First-principles data

β-InSe (space group P63/mmc) by HSE06 hybrid DFT → calculated Eg (direct) 1.122 eV; vs measured: band gap 1.28 eV
TiVSi2 (space group Pmmm) by WC → mean density of states in a window of roughly ±0.2 eV centred on EF 0.674 states/eV per atom, mean Fermi speed 3.934 10⁵ m/s